Calculated properties

According to PW91, cubic NaRbTe (F-43m, cubic) has a calculated bandgap energy of 1.99 eV.
At the PBE level, a (11-20)-oriented surface of rhombohedral CdGePAs (R3m, rhombohedral) (8.2 Å film) shows an EA of 4.59 eV.
At the LDA level, cubic Rh4ZnMgO8 (F-43m, cubic) shows a hole effective mass (harmonic mean over directions) of 2.413 mₑ and an enthalpy of mixing ΔH_mix from the Fd-3m end members ZnRh2O4 and MgRh2O4 of -1.479 meV atom⁻¹.
According to PBEsol, a (110)-oriented surface of cubic AlNi2Nb (Fm-3m, cubic) (4.2 Å film) has an electronic density of states near the Fermi level (within about 0.2 eV) of 0.789 states/eV per atom.
At the PET-OMAD-S (machine-learned potential) level, a (100)-oriented surface of monoclinic Si5C3Ge2 (C2, monoclinic) (3.8 Å film) shows a γ_surf of 1.55 J m⁻².
At the SCAN level, tetragonal SnCa2PBr3 (P4/mmm, tetragonal) shows a formation energy of -1.54 eV atom⁻¹.
At the EAM (force field) level, rhombohedral Pd4Ni3Co (R-3m, rhombohedral) shows a V/N of 13.2 Å^3/atom.
At the PBEsol level, the V_Ga× defect (7-fold site) in cubic Ga7Pt3 (Im-3m, cubic) (40-atom cell) shows an electronic density of states near the Fermi level (within about 0.4 eV) of 0.279 states/eV per atom.
According to LDA, the O_Br defect in rhombohedral Sr2BN2Br (R-3m, rhombohedral) (1 in 4) has a total magnetization of the cell of 1 Bohr magnetons and a largest on-site spin moment of 0.318 Bohr magnetons.
At the PBE level, the Sn_In defect in orthorhombic InCuSTe (I2_12_12_1, orthorhombic) (25% Sn) shows an a-axis length of 5.949 Å, a b lattice parameter of 6.009 Å, a cell length c of 11.95 Å, an average bond length at the dopant site (4 nearest neighbors) of 2.807 Å and a lattice volume change on a per-atom basis of 1.461 %.
According to LDA, orthorhombic PbCs2GeI6 (Pmc2_1, orthorhombic) has an electron band mass of 0.49 mₑ.
At the PBE level, orthorhombic ZnVZr (Imma, orthorhombic) (remark: doubtful: the cell and its end members may not have kept one structure) shows an enthalpy of mixing ΔH_mix from the Fd-3m end members ZrV2 and ZrZn2 of 20.36 meV atom⁻¹.
At the LDA level, orthorhombic TaCrTe4 (Pmn2_1, orthorhombic) (remark: doubtful: it includes the strain energy of another functional's geometry) shows a formation energy of -0.15 eV atom⁻¹.
At the PBE+D3(BJ) level, trigonal W2Ta2Se5Te3 (P3m1, trigonal) (remark: doubtful) shows an electronic density of states near the Fermi level (within about 0.4 eV) of 0.438 states/eV per atom.
According to PBE, orthorhombic Al2GaAsSb2 (Imm2, orthorhombic) (remark: doubtful) has an electron band mass of 0.06 mₑ.
According to PBEsol, monoclinic ordered Hf0.5Zr0.5O2 (P2_1, monoclinic) has a shortest interatomic contact of 2.034 Å.
At the PBEsol level, rhombohedral ordered Cs0.5Rb0.5H (R-3m, rhombohedral) shows a lowest optical-branch frequency at the BZ center (negative for an imaginary mode) of 45.70 cm-1.
According to PET-OMat-S (machine-learned potential), a neutral Se vacancy in SnGe2SeTe2 (P3m1) (24-atom cell, from the pure elements) has an E_f of 2.09 eV.
At the LDA level, the V_Se× defect (site 4 of 4) in monoclinic WSSe (Pm, monoclinic) (24-atom cell) shows a calculated max. energy gap near E_F of 0.484 eV and a calculated HOMO-LUMO gap of 0.484 eV. Experiment gives WSSe (P3m1) an optical gap of 1.84 eV (film, 1 layer, photoluminescence band centre).
At the HSE06@PBE level, a (100)-oriented surface of monoclinic gallium sesquioxide (18.2 Å film) shows an EA of 4.70 eV. Experimentally, it has an electron affinity of 4 eV (single crystal, (100) face, photoemission spectroscopy).
At the PBEsol level, the V_Al× defect (site 1 of 2) in tetragonal ordered Ga0.25Al0.75N (P-42m, tetragonal) (under -3% of biaxial strain in the (001) plane, 32-atom cell, from the pure elements) shows an E_f of 9.47 eV.
At the PBE level, monoclinic Al2GaIn5N8 (Pm, monoclinic) shows a density of 6.032 g/cm3, a mean nearest-neighbor separation of 2.001 Å, an a-axis length of 5.550 Å, a b lattice parameter of 3.393 Å, a cell length c of 11.84 Å and a ∠(a, c) of the conventional cell of 90.02 deg.
At the PW91 level, the (010) surface of InGaAsP (Pmc21) (7.2 Å film) (remark: doubtful: it includes the strain energy of another functional's geometry) shows a γ_surf of 0.46 J m⁻².
According to r2SCAN, a (001)-oriented surface of orthorhombic MoW2Si6 (C222, orthorhombic) (6.6 Å film) has a mean nearest-neighbor separation of 2.512 Å, a film thickness (nucleus to nucleus) of 4.494 Å and a shortest interatomic contact of 2.443 Å.
At the PBEsol level, the (11-20) surface of Ga2Al3As4Sb (R3m) (8.1 Å film) shows an E_vac − E_VBM of 5.07 eV.
According to PBE, the Zn_Ge defect (site 2 of 2) in 2H-calcium digermanide (1 in 16) has an electronic density of states near the Fermi level (within about 0.4 eV) of 0.131 states/eV per atom.
According to rev-vdW-DF2, the (100) surface of AgIn (C2/m) (14.4 Å film) (remark: doubtful: it includes the strain energy of another functional's geometry) has a γ_surf of 0.65 J m⁻².
According to PBE, a (11-20)-oriented surface of rhombohedral ordered Zr0.5Ti0.5C (R-3m, rhombohedral) (6.4 Å film) (remark: doubtful) has a work function of 3.25 eV.
At the HSE06@PBE level, a (100)-oriented surface of monoclinic yttrium orthoniobate (P2_1, monoclinic) (15.3 Å film) shows a calculated minimum direct band gap of 4.588 eV. In the lab, bulk YNbO4 (monoclinic fergusonite, C2/c) shows a band gap of 4.56 eV (powder, 300 K, diffuse reflectance).
At the PBEsol level, a (0001)-oriented surface of hexagonal SnFe3 (P6_3/mmc, hexagonal) (4.3 Å film) shows a mean nearest-neighbor separation of 2.455 Å, a film thickness (nucleus to nucleus) of 2.968 Å and a shortest interatomic contact of 2.358 Å.
According to PBEsol, the (010) surface of FeAsS (P21/c) (5.6 Å film) (remark: doubtful) has an E_vac − E_VBM of 5.01 eV.
At the LAK level, orthorhombic V3AsP2 (Cmcm, orthorhombic) shows an electronic density of states near the Fermi level (within about 0.4 eV) of 0.613 states/eV per atom.